First-principles data

Q: What does r2SCAN+D4 give for Mg3H2Cl4 (space group I4/mmm)?
A: The theoretical bandgap is 4.25 eV.

In experiments on SiO2 (amorphous), the ionisation energy is 9.4 eV.
Q: What does HSE06@PBE give for the (001) surface plane of stishovite (silicon(IV) oxide) (d<sub>slab</sub> = 6.7 Å)?
A: The ionization potential is 8.24 eV.

Task: estimate the DFT (PBEsol) result for Mg7CdZn2S6Se4 (space group P1).
Answer: reciprocal of the direction-averaged inverse hole effective mass 0.767 m₀ and ΔE<sub>mix</sub> vs. Imm2 Cd<sub>4</sub>ZnS<sub>3</sub>Se<sub>2</sub> and Imm2 Mg<sub>4</sub>ZnS<sub>3</sub>Se<sub>2</sub> -2.363 meV atom⁻¹

Q: What does hybrid DFT (HSE06) give for the (11-20) surface of MgZn2S3 (space group P3m1) (5.8 Å film)?
A: The conduction band minimum below the vacuum level is 2.96 eV.

Task: estimate the RPBE result for the (0001) surface plane of corundum-type diindium trisulfide (d<sub>slab</sub> = 8.8 Å) (remark: doubtful: it includes the strain energy of another functional's geometry).
Answer: surface energy -0.07 J/m²

Task: estimate the DFT (PBE) result for the (111) surface of cubic Ag2O (space group Pn-3m) (11.1 Å film).
Answer: average nearest-neighbor distance 2.087 Å, geometric slab thickness excluding atomic radii 9.715 Å and shortest nearest-neighbor distance 2.053 Å

As measured, BN (cubic, F-43m) has an electron affinity of -0.3 eV.
Q: What does DFT (LDA) give for a nanosheet of boron nitride (space group P-6m2) (3L)?
A: The conduction band minimum below the vacuum level is 1.82 eV.

Task: estimate the DFT (r2SCAN) result for a neutral Sb interstitial in PbSb2O6-type SrSb2O6 (space group P-31m) (27-atom cell) (remark: doubtful).
Answer: total magnetic moment per cell 0.093 μB and max. atomic spin moment m<sub>s</sub> 0.007 μB

Q: What does DFT (PBE) give for the (100) surface plane of Cd2 Hg1 Te3 (space group I-4m2) (d<sub>slab</sub> = 7.1 Å)?
A: The conduction band minimum below the vacuum level is 4.05 eV.

Measurements on MgF2 (P42/mnm) find a volume of 10.73 Å³/atom (diffraction).
Task: estimate the PET-MAD-S 1.6 (machine-learned potential) result for rutile MgF2 (space group P42/mnm).
Answer: mean atomic volume 10.8 Å³ per atom

Q: What does DFT (r2SCAN) give for the (0001) surface plane of 4H-germanium (slab thickness 13.4 Å, H-passivated)?
A: The ionization potential is 4.42 eV.

Q: What does DFT (r2SCAN) give for a nanosheet of ordered GaTe<sub>0.5</sub>Se<sub>0.5</sub> (remark: doubtful)?
A: The ionization potential is 5.40 eV.

Task: estimate the PET-OMAD-S (machine-learned potential) result for the (111) surface of vacancy-ordered double perovskite Rb2PdCl6 (space group Fm-3m) (22.8 Å film).
Answer: surface energy 0.07 J/m²

Q: What does DFT (LDA) give for the (11-20) surface plane of Cd1 Sn1 Te2 (space group R-3m) (d<sub>slab</sub> = 4.4 Å)?
A: The conduction band minimum below the vacuum level is 4.40 eV.

Task: estimate the DFT (PBE) result for the (110) surface plane of thortveitite (scandium pyrosilicate) (space group C2/m) (d<sub>slab</sub> = 5.1 Å).
Answer: average nearest-neighbor distance 1.718 Å, geometric slab thickness excluding atomic radii 4.053 Å and shortest nearest-neighbor distance 1.638 Å

Q: What does DFT (PBEsol) give for the (11-20) surface plane of ferroelectric lithium metaniobate (space group R3c) (d<sub>slab</sub> = 10.1 Å)?
A: The ionization potential is 7.17 eV.